Q: What does AM05 give for VZrP [P-62m] (on the lattice of ZrMoP)?
A: The net magnetic moment μ is 0.24 μB/atom.

Q: What does PBEsol+D3(BJ) give for Sn2Au2Ca [I4/mmm]?
A: The lowest ω_opt(Γ) (< 0 if imaginary) is -44.92 cm⁻¹.

Task: estimate the PBEsol result for In2K2CsI5 [C2/m].
Answer: me* 0.54 m₀

Q: What does PET-OMAD-S (machine-learned potential) give for In4MgAgLa [P4/mmm] (remark: without LO-TO splitting)?
A: The highest-frequency Γ mode without LO–TO splitting is 194 cm⁻¹.

Task: estimate the PET-OMAD-S (machine-learned potential) result for Ge2SnS4 [C2/m].
Answer: volume 21.5 Å3/atom

Q: What does mBJ give for AuK3CsCl3 [Pm-3m]?
A: The computed energy band gap is 4.48 eV.

In the lab, BaSiF6 (R-3m) shows a volume of 13.08 Å³/atom (diffraction).
Task: estimate the HSE06 result for barium fluosilicate (BaSiF6) [R-3m].
Answer: volume 13.3 Å3/atom

Task: estimate the r2SCAN+rVV10 result for Hf2SSeTe2 [Pm].
Answer: volume 27.4 Å3/atom

Q: What does MS-PBEl give for Mn2CoSn [F-43m] (+2% biaxial strain in the (111) plane, other dimensions held)?
A: The mean density of states in a window of roughly ±0.2 eV centred on EF is 0.431 states/eV per atom, the average Fermi velocity is 4.478 10⁵ m/s, the energy relative to the unstrained structure is 6.972 meV per atom and the average in-plane normal stress (+ tensile, − compressive) is 4.892 GPa.

Task: estimate the r2SCAN+D3(BJ)-ATM result for Au5Ta [C2/m] (+1.5% biaxial strain in the (001) plane).
Answer: volume 17.6 Å3/atom

Q: What does r2SCAN give for Au3Ta2 [P4/nmm]?
A: The lowest ω_opt(Γ) (< 0 if imaginary) is 49.15 cm⁻¹.

Task: estimate the r2SCAN result for gold diantimonide (AuSb2) [Pnnm] (remark: without LO-TO splitting).
Answer: highest-frequency Γ mode without LO–TO splitting 162 cm⁻¹